GaInO3 (space group R3c, rhombohedral), +1.6% biaxial (0001) strain at constant perpendicular cell length by r2SCAN meta-GGA => computed smallest valence-to-conduction band gap at the same k-point 2.247 eV [measured: unstrained GaInO3 (β-Ga2O3 type, C2/m): band gap 3.3 eV (approximate)]
Nb2LiKO6 (space group C2, monoclinic), (001) plane strained biaxially by +0.8% by r2SCAN meta-GGA => a 5.307 angstrom, b lattice parameter 9.700 angstrom, c-axis lattice parameter 5.475 angstrom, ρ_calc 3.865 g/cm³, mean NN distance 2.024 angstrom, minimum first-shell coordination distance d_min of Nb 1.930 angstrom
cubic BaF2 (space group Fm-3m), -0.8% uniaxial strain along [111] by GGA-PBE => a 6.233 angstrom, ρ_calc 4.810 g/cm³, mean lateral strain ε_lat 0.253 % [measured: BaF2 (Fm-3m): density 4.89 g/cm³ (undoped); unstrained BaF2 (Fm-3m): a = 6.19 Å]
WTiC (space group P3m1, trigonal), at a pressure of 5 GPa by GGA-PBEsol => a 2.965 angstrom, c-axis lattice parameter 4.761 angstrom, ρ_calc 11.16 g/cm³, mean NN distance 2.094 angstrom, minimum first-shell coordination distance d_min of W 2.110 angstrom, d_max from W to its first coordination shell 2.110 angstrom
ordered CdS0.5Te0.5 (space group P3m1, trigonal) by GGA-PBEsol => cell volume per atom 29.0 Å^3/atom
Sn2Ag3Li3 (space group Pmm2, orthorhombic) by GGA-PBE => DOS within ~0.2 eV of EF 0.266 states/eV per atom
tetragonal Ruddlesden-Popper Hf2Sr3O7, at a pressure of 6 GPa by r2SCAN meta-GGA => computed smallest valence-to-conduction band gap at the same k-point 4.486 eV
In8TeSSe6 (space group Cm, monoclinic) by PBE+D3(BJ) => cell volume per atom 29.7 Å^3/atom
h-BN (space group P63/mmc, hexagonal) by HSE06@PBE => computed smallest valence-to-conduction band gap at the same k-point 4.842 eV [measured: BN (hexagonal layered, P63/mmc): smallest direct gap 6.36 eV (film, 300 K, photocurrent excitation spectroscopy)]
Cd2BeSeTe2 (space group P3m1) by r2SCAN+rVV10 (remark: doubtful: it includes the strain energy of another functional's geometry) => E_form -0.52 eV per atom
ordered Hf0.2Zr0.8O2 (space group R-3m, rhombohedral) by MACE-MPA-0 (machine-learned potential) => bulk modulus B0 234 GPa
NbHfBa2O6 (space group P4/mmm, tetragonal) by MACE-MPA-0 (machine-learned potential) => shear modulus (VRH average) 81.14 GPa, VRH-averaged elastic modulus E 207.3 GPa, C11 293.7 GPa, C12 84.16 GPa, C13 88.93 GPa, C33 286.2 GPa
AlGaInSb3 (space group P3m1, trigonal) by PET-MAD-S 1.6 (machine-learned potential) => C44 21.79 GPa, Hill-averaged Poisson ratio 0.277, empirically predicted hardness HV 3.659 GPa, isotropic aggregate VP 3.913 km/s, transverse wave speed cT in a polycrystalline solid 2.172 km/s, elastic Debye temperature θD 229.1 K
ordered SnS0.5Se0.5 (space group R-3m, rhombohedral) by r2SCAN meta-GGA => cell volume per atom 25.8 Å^3/atom
MgCdSn2O6 (space group R3), +2% biaxial strain in the (0001) plane by MACE-MPA-0 (machine-learned potential) => cell volume per atom 12.8 Å^3/atom
hcp Nb (space group P63/mmc, hexagonal) by GGA-PBEsol => DOS within ~0.2 eV of EF 1.349 states/eV per atom
GePt3S4 (space group Pmmm, orthorhombic) by GGA-PBE => DOS within ~0.2 eV of EF 0.187 states/eV per atom
Ta2CN (space group P3m1, trigonal) by rev-vdW-DF2 => DOS within ~0.2 eV of EF 0.571 states/eV per atom, Fermi velocity averaged over the Fermi surface 3.499 10⁵ m/s
MnCrAs2 (space group Pmc21, orthorhombic) by GGA-PBEsol => maximum site-projected spin moment 1.976 Bohr magnetons
CdH2O2, nanosheet by PET-OMat-S (machine-learned potential) => lowest optical phonon frequency at Γ (imaginary shown as negative) 205.6 cm^-1
AlSc2N3 (space group P-3m1, trigonal), +1% strain applied along the [11-20] axis by r2SCAN meta-GGA => strain energy Es 1.224 meV atom⁻¹, longitudinal stress in uniaxial tension (+) or compression (−) 3.759 GPa
GeZrO4 (space group P-4m2) by GGA-PBEsol => computed band gap Eg 1.05 eV
Bi2NbAlCl2 (space group P2/m, monoclinic) by DFT-LDA => DOS within ~0.2 eV of EF 0.639 states/eV per atom
SnMgS2, nanosheet, uniaxial ε = +2% along the shortest lattice translation by GLLB-SC (remark: doubtful) => effective mass of electrons 0.53 m_e